Calculations on rutile VO2 with PW91 yield a density of states within about 0.2 eV of the Fermi level of 0.496 states/eV per atom, a spin polarisation near the Fermi level of 87.85 % and a largest spin moment on one atom of 0.987 μB. Calculations on La2SnN2S2 (P-6m2) with revPBE+D3(BJ) yield a volume of 20.5 Å³/atom. With GW (G0W0@PBE), we obtain for 4H-SiC (+1.2% shear strain between [11-20] and [1-100]) a calculated band gap of 2.97 eV. Experimentally, unstrained SiC (4H, P63mc) has a band gap of 3.26 eV (300 K). With PBE, we obtain for ReSSe (P-6m2) a density of states within about 0.2 eV of the Fermi level of 0.867 states/eV per atom. With revTPSS, we obtain for ZrMoSi4 (P2) (-0.8% uniaxial strain along [001]) a density of states within about 0.4 eV of the Fermi level of 0.313 states/eV per atom. Calculations on SnGeSi (Pmm2) (+1.5% uniaxial strain along [001], other dimensions held) with r2SCAN yield a density of states within about 0.4 eV of the Fermi level of 0.076 states/eV per atom, an energy relative to the unstrained cell of 1.789 meV/atom and a uniaxial stress, positive in tension of 1.592 GPa. Calculations on Sn3GeO4 (Cm) with vdW-DF-cx (remark: doubtful: it includes the strain energy of another functional's geometry) yield an energy of formation of -1.31 eV/atom. Calculations on CoNiSn2 (Pmma) with PBEsol yield a volume of 16.7 Å³/atom. Calculations on Hg2SeTe (P3m1) with PBEsol yield a bulk modulus of 45 GPa. With LDA (VWN), we obtain for CrSBr (Pmmn) (+1.6% uniaxial strain along [001], other dimensions held) a net moment of 1.00 μB/atom. As measured, unstrained CrSBr (orthorhombic layered van der Waals, Pmmn) has a saturation moment per atom of 0.9167 μB (single crystal, in a saturating field, magnetization). With RPBE, we obtain for TaNbC2 (P-6m2) a density of states within about 0.2 eV of the Fermi level of 0.857 states/eV per atom and a mean Fermi velocity of 3.370 10⁵ m/s. With PBEsol, we obtain for NbCu (P-6m2) a volume of 14.8 Å³/atom. With PBE0@PBE, we obtain for MoSSe (P-6m2) (-0.5% uniaxial strain along [0001]) a calculated band gap of 1.82 eV. Experiment gives MoSSe (P3m1) an optical gap of 1.68 eV (film, 1 layer, photoluminescence). Calculations on PtNiGeSi (Pm) (-1% biaxial strain in the (100) plane) with PET-OMat-S (machine-learned potential) yield a volume of 14.3 Å³/atom. With PET-MAD-S 1.6 (machine-learned potential), we obtain for CaTiMoO6 (P312) a shear modulus (Hill average) of 49.94 GPa, a Young's modulus (Hill average) of 130.2 GPa, an elastic constant C11 of 252.1 GPa, an elastic constant C12 of 128.5 GPa, an elastic constant C13 of 62.65 GPa and an elastic constant C33 of 108.7 GPa. Calculations on CuBiC2O6 (R-3) with GW (G0W0@PBE) yield a calculated smallest direct gap of 1.985 eV. Calculations on TaWN2 (P3m1) (+1% uniaxial strain along [0001]) with LDA yield a calculated band gap of 0.00 eV. With PET-OMat-S (machine-learned potential), we obtain for Sn7Ge (P-43m) a volume of 35.1 Å³/atom. With PET-OMAD-S (machine-learned potential), we obtain for Mg2AuAg (Fm-3m) a volume of 17.4 Å³/atom. With PBEsol, we obtain for In4SbAs3 (P3m1) (+1.6% biaxial strain in the (0001) plane) a strain normal to the (0001) plane of -0.973 %. Calculations on Hf2Fe4InAs (R-3m) with MACE-MPA-0 (machine-learned potential) yield an energy of formation of -0.11 eV/atom. With LDA, we obtain for La2Ag2Zr3O10 (I4/mmm) a volume of 13.7 Å³/atom. Calculations on HfNbTi2O8 (Cm) (+0.8% biaxial strain in the (100) plane) with PBEsol yield a longest distance from Hf to its first shell of neighbours of 2.256 Å and a strain normal to the (100) plane of -0.910 %. Calculations on Ti3Co2NiSi3 (Amm2) with PBEsol yield a volume of 12.6 Å³/atom. Calculations on wurtzite CdSe with r2SCAN (remark: without LO-TO splitting) yield a top optical phonon of 185 cm-1. With SCAN, we obtain for PtNiSi2 (Pmc21) (+1.2% uniaxial strain along [010]) a density of states within about 0.2 eV of the Fermi level of 0.254 states/eV per atom. Calculations on CrGe2S3 (Immm) (-1.2% uniaxial strain along [001]) with PBEsol yield a density of states within about 0.2 eV of the Fermi level of 0.261 states/eV per atom, a spin polarisation near the Fermi level of 99.67 %, a largest spin moment on one atom of 3.504 μB, an energy relative to the unstrained cell of 0.717 meV/atom and a uniaxial stress, positive in tension of -0.970 GPa. With HSE06@PBE, we obtain for orthorhombic MgGeN2 (+3% uniaxial strain along [010], other dimensions held) a calculated smallest direct gap of 3.797 eV. Experimentally, MgGeN2 (Pna21) has a band gap of 4.28 eV (film, optical transmittance). Calculations on Hg4SSe3 (Pm) with PBEsol yield an energy of formation of -0.19 eV/atom. Calculations on PdNiAuZn (P4/nmm) with PBE yield a density of states within about 0.4 eV of the Fermi level of 0.746 states/eV per atom and an energy relative to the F-43m order of 7.648 meV/atom. With LDA, we obtain for Ga2AlInAsSb3 (Cm) a volume of 27.7 Å³/atom. With WC, we obtain for ZrGe2N4 (R3m) (-1.5% uniaxial strain along [0001]) (remark: doubtful) a hole mass (harmonic mean over directions) of 1.096 m_e.